Simulation summary

We ran DFT (PBE) on orthorhombic PdPt$_{2}$Ni [Pmmm] (under uniaxial strain of -1.2% in the [010] direction) and found that its net magnetization is 0.43 μB per atom.

We ran DFT (PBEsol) on trigonal NbCrCN [P3m1] and found that its theoretical band gap E$_{g}$ is 0.00 eV.

Experiment gives unstrained ZnBi (P63mc) a volume of 33.44 Å³/atom (diffraction). When orthorhombic ZnBi [Pbca] (+1.5% biaxial strain parallel to (001)) is calculated with DFT (PBEsol), the V/N is 26.7 Å^3/atom.

When ZrTiN2 [R-3m] (+1.6% biaxial strain in the (0001) plane, other dimensions held) is calculated with SevenNet-l3i5 (machine-learned potential), the ΔE vs. the undeformed cell is 9.900 meV/atom and the average in-plane stress (tensile positive) is 8.765 GPa.

When rhombohedral ScLuO$_{3}$ [R$\bar{3}$c] is calculated with SevenNet-l3i5+D3(BJ) (machine-learned potential), the Voigt–Reuss–Hill shear modulus is 40.73 GPa, the polycrystalline Young's modulus (Hill) is 111.2 GPa, the elastic stiffness coefficient c$_{11}$ is 253.3 GPa, the elastic stiffness coefficient c$_{12}$ is 207.1 GPa, the elastic stiffness coefficient c$_{13}$ is 72.42 GPa and the elastic stiffness coefficient c$_{33}$ is 147.8 GPa.

When tetragonal NbAlN [P4/nmm] is calculated with PET-OMAD-S (machine-learned potential), the lowest optical phonon frequency at Γ (imaginary shown as negative) is 84.75 1/cm.

When tetragonal CsRbMgSe$_{2}$ [P$\bar{4}$m2] is calculated with DFT-LDA, the bulk elastic modulus is 28 GPa.

We ran r2SCAN meta-GGA on monoclinic GeCSi$_{10}$ [Cm] (+3.38% shear, axes [010] and [001]) (remark: without LO-TO splitting) and found that its highest optical phonon frequency at Γ is 683 1/cm.

When RbLi2SrSe4 [No. 107] is calculated with DFT-LDA, the V/N is 22.9 Å^3/atom.

When Ba3ZrTi2O9 [Cmm2] (-0.8% biaxial strain in the (100) plane) is calculated with DFT (PBEsol) (remark: doubtful), the directionally averaged hole effective mass (harmonic mean) is 1.159 mₑ.

When monoclinic SnGe$_{5}$Te$_{6}$ [Pm] is calculated with DFT (PBEsol) (remark: doubtful: the gap is so narrow that the bands may be inverted), the directionally averaged hole effective mass (harmonic mean) is 0.069 mₑ.

Measurements on unstrained Zr2Ni (I4/mcm) find a volume of 18.32 Å³/atom (diffraction). We ran MACE-MPA-0 (machine-learned potential) on CuAl2-type Zr$_{2}$Ni (+1.6% biaxial strain parallel to (001)) and found that its V/N is 19.0 Å^3/atom.

We ran HSE06@PBE on weberite-type Y$_{3}$TaO$_{7}$ [C222$_{1}$] (under uniaxial strain of -2% in the [010] direction) and found that its theoretical E$_{g}$^dir is 5.718 eV.

We ran PET-OMat-S (machine-learned potential) on an isolated sheet of ZrSSe (+3% equibiaxial in-plane strain) and found that its lowest optical phonon frequency at Γ (imaginary shown as negative) is 84.37 1/cm.

We ran MACE-MPA-0 (machine-learned potential) on orthorhombic ordered GaAs$_{0.5}$Sb$_{0.5}$ [Pmm2] and found that its V/N is 26.7 Å^3/atom.

When FeCoB2 [I-4m2] (+2% uniaxial strain along [100], other dimensions held) is calculated with MACE-MPA-0 (machine-learned potential), the ΔE vs. the undeformed cell is 3.272 meV/atom and the σ$_{uniaxial}$ (tensile > 0) is 6.634 GPa.

When an isolated sheet of CrGaBr$_{6}$ is calculated with r2SCAN meta-GGA, the IP is 7.16 eV.

When an isolated sheet of InS (uniaxially strained in-plane by +3.2%, normal to a shortest lattice vector, remaining dimensions unchanged) is calculated with DFT-LDA, the CBM depth below vacuum is 4.85 eV.

We ran DFT-LDA on hexagonal ZrSiC$_{2}$ [P6$_{3}$mc] (lattice parameters set to TiSiC$_{2}$ values) and found that its nearest-neighbor distance averaged over all atoms is 1.859 Å and its average of the 4 shortest interatomic distances from the Zr site is 2.036 Å.

When orthorhombic W$_{2}$Ag [Fmmm] (under uniaxial strain of +1.5% in the [100] direction) is calculated with EAM (force field), the V/N is 16.9 Å^3/atom.

When As2S3 (P21/c) is measured, the volume is 23.14 Å³/atom (diffraction). We ran DFT-LDA on rhombohedral As$_{2}$S$_{3}$ [R$\bar{3}$m] and found that its V/N is 19.1 Å^3/atom.

When GeSi2N4 [P21/m] (-1% biaxial strain in the (001) plane) is calculated with GFN1-xTB (tight binding), the theoretical E$_{g}$^dir is 3.971 eV.

We ran SevenNet-l3i5 (machine-learned potential) on trigonal InGaNAs [P3m1] and found that its V/N is 19.7 Å^3/atom.

When hexagonal AgInSn$_{2}$ [P$\bar{6}$m2] is calculated with TPSS (remark: doubtful), the DOS within ~0.2 eV of E$_{F}$ is 0.438 states/eV per atom.